formula	symmetry	system	functional	result	experimental value
SiS	Cmc21	+1.5% uniaxial strain along [100]	rVV10	longest distance from S to its first shell of neighbours 2.190 Å; mean transverse strain -0.440 %	-
TaNb₃As₂N₂	Cm, #8	under an applied pressure of 1.5 GPa	HSEsol	calculated band gap 0.00 eV	-
Ir3AgCu4	Cm	-	SevenNet-0 (machine-learned potential)	lowest optical phonon at the zone centre (negative if imaginary) 42.22 cm⁻¹	-
Ag13In3	Amm2	+1% uniaxial strain along [100]	HISS	calculated band gap 0.00 eV	-
MgAl2GeO6	P-3m1	-2.4% biaxial strain in the (0001) plane, other dimensions held	TASK	calculated band gap 1.99 eV	-
Ta₇Cu₆	R-3m, #166	-	PET-OMat-S (machine-learned potential)	lowest optical phonon at the zone centre (negative if imaginary) 67.33 cm⁻¹	-
CsGaSe3	Cc	-	DFT-PBEsol	volume 32.5 Å³ per atom	CsGaSe3 (P21/c): volume 32.34 Å³/atom (diffraction)
LaPtPd₂Ga₂	Cmmm, #65	(010) plane strained biaxially by -3.6%, remaining dimensions unchanged	mBEEF	calculated band gap 0.00 eV	-
Ni₄AuIn	C2/m, #12	-	BEEF-vdW	density of states within about 0.2 eV of the Fermi level 1.364 states/eV per atom	-
TaRhPdZn	I-4m2, #119	-	OFR2	density of states within about 0.2 eV of the Fermi level 0.409 states/eV per atom; mean Fermi velocity 2.423 10⁵ m/s	-
Zr₃HfSe₂Te₆	P2/m, #10	ε_biax = +1.2% in the (010) plane	rev-vdW-DF2	volume 29.4 Å³ per atom	-
In₅H₉	I4mm, #107	-	rev-vdW-DF2	density of states within about 0.4 eV of the Fermi level 0.207 states/eV per atom	-
Ba₂LaIrO₆	C2/m, #12	-	N12	density of states within about 0.2 eV of the Fermi level 0.388 states/eV per atom; spin polarisation near the Fermi level -95.62 %; largest spin moment on one atom 1.110 μB	-
Fe₆InGaB	P-6, #174	spin polarization neglected	DFT-HSE06	calculated band gap 0.00 eV	-
In5BP6	C2/m	-	DFT-PBEsol	lattice constant a 19.33 Å; lattice constant b 3.776 Å; lattice constant c 6.691 Å; density 5.555 g/cm³; mean distance to the nearest neighbour 2.450 Å; β of the conventional cell 109.4 °	-
CaCu₂O₃	Pmmn, #59	-	DFT (LDA)	density of states within about 0.4 eV of the Fermi level 0.280 states/eV per atom	-
MoCo₂Pt	P4/mmm, #123	-	DFT-PBEsol	elastic constant C12 207.5 GPa; elastic constant C13 224.7 GPa; elastic constant C33 400.6 GPa; elastic constant C44 180.0 GPa; largest spin moment on one atom 0.101 μB; Poisson's ratio (Hill average) 0.291	-
Fe₄Ti₃Si	Im-3m, #229	-	PBEsol+DMFT	largest lasting moment of a d shell in the paramagnet 0.101 μB; largest instantaneous moment of a d shell 1.643 μB; mass enhancement of the quasiparticles 1.286	-
Mg5SnSTeSe4	Cm	-	DFT-r2SCAN	electron effective mass 0.38 electron masses	-
WAu₅	P-62m, #189	-	EAM (force field)	volume 17.3 Å³ per atom	-
LaAg2Sn2	I4/mmm	-	SCAN+rVV10	volume 24.1 Å³ per atom	-
SbB3N4	Cm	-	PET-OMat-S (machine-learned potential)	formation energy -0.53 eV per atom	-
Rb₂CoF₆	Fm-3m, #225	-2.4% uniaxial strain parallel to [001]	DFT-HSE06	largest spin moment on one atom 1.009 μB	-
LaCoNiGa₅	C2/m, #12	-	DFT-PBEsol	volume 16.5 Å³ per atom	-